DFT results

tetragonal FeMn4 (#87) (at 12 gigapascals) was studied in PET-OMat-S (machine-learned potential), where its average volume per atom equals 10.3 Å3/atom.

K3Ta2AsO9 (P-3m1) was studied in DFT (r2SCAN), where its average volume per atom equals 11.8 Å3/atom.

Within DFT (PBEsol), PtAl3 (Cmcm) is found to have an average volume per atom of 15.0 Å3/atom.

Within r²SCAN+SOC, orthorhombic NiTe (nickel(II) telluride) (#63) is found to have an average volume per atom of 19.5 Å3/atom. In experiments on NiTe (P63/mmc), the volume is 18.15 Å³/atom (diffraction).

Within MACE-MPA-0 (machine-learned potential), rhombohedral ordered Cd0.4Hg0.6S (#160) is found to have an average volume per atom of 26.8 Å3/atom.

orthorhombic Al2As3Ga2Sb (#35) (uniaxial strain ε = +1% along [010]) was studied in DFT (r2SCAN), where its average volume per atom equals 24.5 Å3/atom.

tetragonal HgInY3Zn (#139) was studied in DFT (r2SCAN), where its average volume per atom equals 25.0 Å3/atom.

tetragonal B2CuPt (#119) (at 4.5 gigapascals) was studied in hybrid DFT (HSE06), where its average volume per atom equals 12.3 Å3/atom.

TiSnPt2S7Te (Cm) was studied in MACE-MPA-0+D3(BJ) (machine-learned potential), where its average volume per atom equals 20.8 Å3/atom.

monoclinic HgSc2Se2Te2 (#5) was studied in DFT (PBEsol), where its average volume per atom equals 31.6 Å3/atom.

monoclinic Cd2Mg2STe3 (#8) was studied in DFT (r2SCAN), where its average volume per atom equals 31.6 Å3/atom.

Within r²SCAN+rVV10, rhombohedral CdPb4STe4 (#166) (uniaxial strain ε = +3% along [1-100]) is found to have an average volume per atom of 31.4 Å3/atom.